First-principles data

* MgY3Rh8 in Cm, monoclinic, neutral vacancy on the Y sublattice (V_Y) (next to 3 Mg, 12 Rh and 1 Y), simulation box of 36 atoms: r2SCAN mean outward relaxation of the nearest neighbours around the defect -0.146 angstrom, maximum host-atom displacement 0.908 angstrom
* SnSSe, substitutional Sb on the S site (Sb_S) in a sheet, 1 in every 12 substituted: HSE06 (remark: doubtful) conduction band minimum below the vacuum level 5.49 eV
* Mg2AgAlTe4 in I-42m, tetragonal, substitutional Ti on the Al site (Ti_Al), 1 in every 5 substituted: SCAN+rVV10 net spin magnetization integrated over the cell 1.003 Bohr magnetons, maximum atom-resolved spin moment 0.957 Bohr magnetons
* RaCdSbF in P4/nmm, neutral Sb vacancy, 32-atom cell, from the pure elements: r2SCAN (remark: doubtful) defect formation enthalpy ΔH_f 1.86 eV
* HfZr4CN4 in Imm2, orthorhombic, (010) surface plane, slab thickness = 9.1 Å: HSE03 calculated bandgap 0.00 eV
* Hf3TiMo2C4N2 in C2, monoclinic: TM (remark: doubtful: the cell and its end members may not have kept one structure) mixing energy relative to Hf2MoC2N and Ti2MoC2N in the Imm2 structure 1.725 meV per atom
* Ca6PdAu5 in Cmmm, (010) surface, 22.6 Å film: HISS calculated bandgap 0.00 eV
* CaNbO4 in P-1, triclinic: r2SCAN a-axis lattice constant 5.294 angstrom, unit cell dimension b 5.419 angstrom, cell length c 6.419 angstrom, calculated density 3.849 g/cc, mean nearest-neighbour distance 1.889 angstrom, smallest interatomic separation 1.439 angstrom
* Sc3Au2Cu in P4/mmm, tetragonal: r2SCAN DOS within ~0.2 eV of E_F 0.637 states/eV per atom
* LaSn in Cmcm, (001) surface, 11.0 Å film: r²SCAN+SOC (remark: doubtful: it includes the strain energy of another functional's geometry) specific surface energy 0.81 J/m^2
* Hf2ZrTaS8 in C2/m, monoclinic, two-dimensional (2D) nanosheet, 2-layer: HISS+SOC vacuum work function 5.25 eV
* CuAlTe2 (copper aluminum telluride) in I-42d, tetragonal, substitutional Ti on the Cu site (Ti_Cu), 1 in every 8 substituted: LDA (remark: doubtful: it includes the strain energy of another functional's geometry) substitution energy E_sub 1.42 eV
* AgTl2I3 in R-3, rhombohedral, substitutional Te on the I site (Te_I) (1-fold site), 1 in every 18 substituted: r2SCAN net spin magnetization integrated over the cell 1 Bohr magnetons, maximum atom-resolved spin moment 0.390 Bohr magnetons
* SrMg2Ag4 in I4/mmm, tetragonal, (100) surface plane, slab thickness = 10.7 Å: PBEsol specific surface energy 1.05 J/m^2
* Pb4SnSe4Te in Cm, monoclinic: optB86b-vdW calculated maximum bandgap in the neighbourhood of the Fermi energy 0.281 eV, calculated energy separation between the highest filled and lowest empty states 0.281 eV; vs expt.: Pb4SnSe4Te (alloy, Fm-3m): band gap = 0.14 eV (300 K, handbook value)
* Sc5Al3Ir4Co2Ni2 in Pm, monoclinic: PBEsol average volume per atom 14.5 Å3/atom